Calculated properties

| Formula | Space group | Case | Method | Result | lab value |
|---|---|---|---|---|---|
| Ta5P6 | P63/mcm | - | PBEsol | cell length a 5.976 angstrom; lattice parameter c 11.61 angstrom; density ρ 10.09 g cm⁻³; average nearest-neighbor distance 2.485 angstrom; d_min(Ta–first shell) 2.483 angstrom; maximum distance from Ta to its first-shell neighbors 2.576 angstrom | - |
| Ge2Si | I-4m2 | +1% biaxial strain in the (110) plane | r²SCAN | cell length a 3.960 angstrom; lattice parameter c 16.88 angstrom; density ρ 4.349 g cm⁻³; average nearest-neighbor distance 2.422 angstrom; d_min(Ge–first shell) 2.415 angstrom; maximum distance from Ge to its first-shell neighbors 2.453 angstrom | - |
| InGaO3 | Cm | -0.75% uniaxial strain along [010] | PBEsol | cell length a 12.57 angstrom; length of lattice vector b 3.206 angstrom; lattice parameter c 6.025 angstrom; density ρ 6.439 g cm⁻³; average nearest-neighbor distance 1.944 angstrom; d_min(O–first shell) 1.853 angstrom | - |
| FeZn13 | C2/m | +1.6% biaxial strain in the (001) plane | PBEsol | cell length a 10.74 angstrom; length of lattice vector b 7.550 angstrom; lattice parameter c 4.925 angstrom; density ρ 7.676 g cm⁻³; average nearest-neighbor distance 2.522 angstrom; d_min(Zn–first shell) 2.463 angstrom | FeZn13 (C2/m): a = 10.862, b = 7.608, c = 5.061 Å (X-ray diffraction, on the paper's own axes); unstrained FeZn13 (monoclinic, C2/m): density = 7.18 g/cm³ |
| alpha-ThSi2-type strontium disilicide | - | - | PBEsol | cell length a 4.398 angstrom; lattice parameter c 13.76 angstrom; density ρ 3.589 g cm⁻³; average nearest-neighbor distance 2.605 angstrom; d_min(Si–first shell) 2.324 angstrom; maximum distance from Si to its first-shell neighbors 2.466 angstrom | a = 4.429, c = 13.842 Å (diffraction), density = 3.51 g/cm³ (α-ThSi2 type, high-pressure high-temperature synthesised form, X-ray diffraction) |
| Ga4PAs2Sb | I-42m | - | PBEsol | cell length a 5.724 angstrom; lattice parameter c 11.39 angstrom; density ρ 5.174 g cm⁻³; average nearest-neighbor distance 2.422 angstrom | - |
| PbSrSn2O6 | P4mm | - | PBE | cell length a 4.116 angstrom; lattice parameter c 8.291 angstrom; density ρ 7.427 g cm⁻³; average nearest-neighbor distance 2.180 angstrom | - |
| Ta3Ni4B7 | Cmcm | - | PBE | cell length a 3.241 angstrom; length of lattice vector b 18.26 angstrom; lattice parameter c 8.872 angstrom | - |
| HfGeSi2O8 | I-4m2 | (110) biaxial strain, ε = -1% | PBEsol | cell length a 6.365 angstrom; lattice parameter c 5.934 angstrom; density ρ 6.015 g cm⁻³; average nearest-neighbor distance 1.695 angstrom; d_min(O–first shell) 1.617 angstrom; maximum distance from O to its first-shell neighbors 1.645 angstrom | - |
| CdZnSSe | Pmm2 | P = 1 GPa | PBEsol | cell length a 3.981 angstrom; length of lattice vector b 4.034 angstrom; lattice parameter c 5.762 angstrom; density ρ 5.184 g cm⁻³; average nearest-neighbor distance 2.407 angstrom; d_min(Se–first shell) 2.431 angstrom | - |
| CuIn2Sn2 | C2/c | (100) biaxial strain, ε = -1% | PBEsol | cell length a 6.447 angstrom; length of lattice vector b 11.38 angstrom; lattice parameter c 6.158 angstrom; density ρ 7.806 g cm⁻³; average nearest-neighbor distance 2.695 angstrom; d_min(Sn–first shell) 2.679 angstrom | - |
| L10 PdFe | P4/mmm | spins alternating (001) planes | PBEsol | cell length a 2.694 angstrom; lattice parameter c 3.631 angstrom; density ρ 10.22 g cm⁻³; average nearest-neighbor distance 2.632 angstrom | PdFe (L1_0, P4/mmm): a = 2.73, c = 3.73 Å (small primitive tetragonal cell) |